| compound | symmetry | system | method | remark | result | expt. |
|---|---|---|---|---|---|---|
| monoclinic BiNa3O4 | No. 13 | neutral missing Bi atom, periodic cell with 32 atoms | DFT (LDA) | doubtful | calculated widest band gap in the vicinity of the Fermi level 0.893 eV | undoped BiNa3O4 (monoclinic, P2/c): band gap 2.61 eV (powder) |
| orthorhombic As3Ga4P | No. 38 | substitutional Se on the P site, sublattice concentration 1/4 | DFT-PBE | - | calculated widest band gap in the vicinity of the Fermi level 0.241 eV; calculated electronic gap between occupied and empty levels 0.000 eV | As3Ga4P (alloy, F-43m): band gap 1.72 eV (film, photoluminescence) |
| monoclinic InO7ScSi2 | No. 5 | substitutional Cd on the In site, sublattice concentration 1/4 | DFT-r2SCAN | - | calculated widest band gap in the vicinity of the Fermi level 4.194 eV; calculated electronic gap between occupied and empty levels 0.053 eV | - |
| tetragonal ORbTl | No. 129 | substitutional N on the O site, sublattice concentration 1/8 | PBE0@PBE | - | calculated widest band gap in the vicinity of the Fermi level 1.976 eV; calculated electronic gap between occupied and empty levels 1.976 eV; maximum local spin moment 0.261 Bohr magnetons | - |
| orthorhombic O6PbSrTi2 | No. 25 | - | HSEsol | - | calculated widest band gap in the vicinity of the Fermi level 3.749 eV; calculated electronic gap between occupied and empty levels 3.749 eV | Pb0.5Sr0.5TiO3 (alloy): optical gap 3.55 eV (film) |
| rhombohedral STeW | No. 160 | substitutional As on the S site, sublattice concentration 1/12 | optB88-vdW | - | calculated widest band gap in the vicinity of the Fermi level 0.416 eV; calculated electronic gap between occupied and empty levels 0.000 eV | - |
| rhombohedral GeS2Sb2Te2 | No. 160 | substitutional Cl on the Te site (6-fold site), doped with 7.14% chlorine | vdW-DF-cx | - | calculated widest band gap in the vicinity of the Fermi level 0.474 eV; calculated electronic gap between occupied and empty levels 0.000 eV | - |
| AlIn3Se4 | - | substitutional Hg on the In site (site 2 of 3) in a sheet, sublattice concentration 1/9 | rev-vdW-DF2 | - | calculated widest band gap in the vicinity of the Fermi level 1.508 eV; calculated electronic gap between occupied and empty levels 0.000 eV | - |
| t-O2Zr | - | - | DFT-PBE | - | calculated widest band gap in the vicinity of the Fermi level 3.959 eV; calculated electronic gap between occupied and empty levels 3.959 eV | band gap 5.8 eV (tetragonal) |
| Sn3N4 | P31c | - | HSE06@PBE | - | calculated widest band gap in the vicinity of the Fermi level 1.415 eV; calculated electronic gap between occupied and empty levels 1.415 eV | Sn3N4 (γ, spinel, Fd-3m): band gap 1.6 eV (direct, approximate) |
| rhombohedral InN5Sc3Y | No. 160 | - | DFT-PBEsol | - | calculated widest band gap in the vicinity of the Fermi level 0.417 eV; calculated electronic gap between occupied and empty levels 0.417 eV | - |
| GaAl3O6 | R3 | neutral O vacancy (site 1 of 2), 40-atom cell | HSE06@PBE | - | calculated widest band gap in the vicinity of the Fermi level 4.042 eV; calculated electronic gap between occupied and empty levels 4.042 eV | GaAl3O6 (alloy, R-3c): band gap 7.88 eV (film, XPS energy-loss onset) |